C4 Nb2 Ta1 Ti1 (110) in P4mm, 11.1 Å film; DFT (LDA); electron work function: 3.92 eV
FeSi-type ruthenium monosilicide (001), 9.4 Å film; DFT-HSE06; electron work function: 4.82 eV
S2 Se2 Ta1 Ti1 in C2/m, free-standing 2D crystal, 1 layer; PBE+D3(BJ); electron work function: 5.06 eV
zinc-blende gallium bismide (110), 11.2 Å film; DFT-PBE; electron work function: 4.04 eV
Ca1 Ga2, (10$\bar{1}$0)-oriented slab, about 8 Å thick; PBEsol+D3(BJ); electron work function: 4.54 eV
Sc4AlN5 in C2/m, (100) surface, 13.5 Å film; DFT-r2SCAN; electron work function: 3.25 eV
pyrite-type silicon diphosphide (001) in Pa$\bar{3}$, 11.4 Å film; optB86b-vdW (remark: doubtful); electron work function: 5.12 eV
B2 Co1 Fe1 (010) in Pmc2$_{1}$, 7.9 Å film; DFT-PBE; electron work function: 4.58 eV
Au3 Cu1 Sn4 (100) in C2/m, 11.0 Å film; DFT-PBE; electron work function: 4.50 eV
Se6 Sn2 Ta1, free-standing 2D crystal; PBE+rVV10L; electron work function: 5.32 eV
Ge1 Si1 Ti1, (010)-oriented slab, about 8 Å thick (on the ordered crystal's own axes); DFT (LDA); electron work function: 4.69 eV
MoRuNi in C2/m, (001) surface, 12.0 Å film; DFT-PBEsol; electron work function: 4.90 eV
Pt1 Se1 Te1 in P3m1, free-standing 2D crystal, 2 layers; DFT-PBEsol (remark: doubtful); electron work function: 5.15 eV
LaB$_{6}$ (lanthanum hexaboride) in Pm$\bar{3}$m, (111) surface, 9.5 Å film; DFT-PBE; electron work function: 4.15 eV [lab value: work function = 2.9 eV (single crystal, (111) face, thermionic and retarding methods)]
Au (gold), (001)-oriented slab, about 10 Å thick, with Fe for the outermost Au; DFT (LDA); electron work function: 3.98 eV
WC-type molybdenum monophosphide (11$\bar{2}$0), 6.5 Å film; DFT-PBE; electron work function: 4.56 eV
CaMn2Ge2 in I4/mmm, (100) surface, 7.9 Å film; DFT-PBEsol; electron work function: 4.04 eV
SnO$_{2}$ (tin(IV) oxide), (100)-oriented slab, about 7 Å thick, with Se for the outermost O; DFT (LDA); electron work function: 5.09 eV
orthorhombic tungsten(IV) telluride, free-standing 2D crystal, 1 layer; r2SCAN+rVV10; electron work function: 4.47 eV [lab value: WTe2 (Pmn21): work function = 4.9 eV ((001) face, laser ARPES)]
hexagonal close-packed palladium (0001), 9.1 Å film; DFT-PBEsol; electron work function: 5.39 eV [lab value: Pd (Fm-3m): work function = 5.1 eV (approximate value, as contact metal)]
HfZrCN in P21/m, (010) surface, 6.5 Å film; DFT-PBEsol; electron work function: 3.43 eV
C1 Ge3 Si4 (010) in Cm, 7.3 Å film; DFT-PBEsol; electron work function: 4.87 eV
NiAl (nickel monoaluminide), (11$\bar{2}$0)-oriented slab, about 8 Å thick ({110} on the underlying cubic axes), with In for the outermost Al; DFT-r2SCAN; electron work function: 4.31 eV
B2 AlPt in Pm-3m, (110) surface, 13.0 Å film; DFT-PBE; electron work function: 4.66 eV
Ni3 Pd1 (100) in Pmmn, 8.3 Å film; DFT-PBEsol; electron work function: 5.21 eV
Cl2 O1 Ru1 in Immm, free-standing 2D crystal, 3 layers; PBE+D3(BJ); electron work function: 5.70 eV
NiAs-type PtSn (11$\bar{2}$0) in P6$_{3}$/mmc, 8.2 Å film; DFT-PBEsol; electron work function: 4.65 eV
VSe$_{2}$ (vanadium(IV) selenide) in P$\bar{3}$m1, free-standing 2D crystal, 1 layer; vdW-DF-cx; electron work function: 5.11 eV [lab value: VSe2 (P-3m1): work function = 5 eV (film, 1 layer, 300 K, synchrotron photoemission)]
L10 MgIn (110), 13.9 Å film; DFT (LDA); electron work function: 4.12 eV
Bi1 Sb1 Se2 Te1, neutral Te-site vacancy ($\mathrm{V_{Te}}$) (next to 4 Bi and 2 Sb) in a sheet, 20-atom cell; vdW-DF-cx; electron work function: 4.97 eV
Ir (iridium), (001)-oriented slab, about 10 Å thick, with Pt for the outermost Ir; vdW-DF; electron work function: 5.42 eV
Cu1 Ni1 Si1 (110) in F$\bar{4}$3m, 3.8 Å film; DFT-PBEsol; electron work function: 4.60 eV